Calculated properties

CuAgGe4N6 (space group Amm2, orthorhombic) was studied in rev-vdW-DF2, where its volume equals 12.6 Å³ per atom.
Within DFT-PBEsol, MgY2O4 (space group Cmce, orthorhombic) is found to have a volume of 12.1 Å³ per atom.
Within r2SCAN+rVV10, C8H6BrN3O2 (space group P-1) (+1.2% biaxial strain in the (001) plane) is found to have a volume of 10.7 Å³ per atom. Experimentally, unstrained C8H6BrN3O2 (P-1) has a volume of 11.27 Å³/atom (298 K, diffraction).
Within DFT-PBEsol, Ti3IrCo2 (space group P-3m1, trigonal) (+3% strain applied along the [1-100] axis) is found to have a volume of 13.5 Å³ per atom.
Within DFT (r2SCAN), Ag2Al2STe3 (space group P1, triclinic) (P1 configuration, 42% heteroatomic pairs) is found to have a volume of 28.0 Å³ per atom.
Ca5Au4Ga (space group P4/mmm, tetragonal) was studied in DFT-PBEsol, where its volume equals 22.9 Å³ per atom.
V6CrRu (space group Cmmm, orthorhombic) (at p = 5 GPa) was studied in DFT (r2SCAN), where its volume equals 12.7 Å³ per atom.
Within DFT-PBEsol, Sn5S2Se2Te (space group R3m, rhombohedral) (at p = 2 GPa) is found to have a volume of 25.2 Å³ per atom.
Within rVV10, C2H6Cl2SO (space group P21) is found to have a volume of 12.6 Å³ per atom.
Within PET-OMAD-S (machine-learned potential), ordered TlBr0.8I0.2 (space group C2/m, monoclinic) ((001)-plane biaxial strain: +1.5%) is found to have a volume of 36.5 Å³ per atom.
Y3GaO6 (space group Cmc21, orthorhombic) (+2.4% strain applied along the [100] axis) was studied in DFT-PBEsol, where its volume equals 13.2 Å³ per atom.
Within rev-vdW-DF2, Zr2SnSSe5 (space group Cm, monoclinic) ((001)-plane biaxial strain: +1.6%) is found to have a volume of 25.8 Å³ per atom.
Ni3Pd6Sn2Bi (space group P3m1, trigonal) was studied in SevenNet-l3i5 (machine-learned potential), where its volume equals 15.9 Å³ per atom.
UPtPb (space group P-62m, hexagonal) was studied in DFT (r2SCAN), where its volume equals 23.7 Å³ per atom.
Within r2SCAN+rVV10, CuGa2Te4 (space group Fmm2, orthorhombic) is found to have a volume of 28.7 Å³ per atom.
Within DFT (r2SCAN), Rb3VCO8 (space group Cm, monoclinic) is found to have a volume of 16.6 Å³ per atom.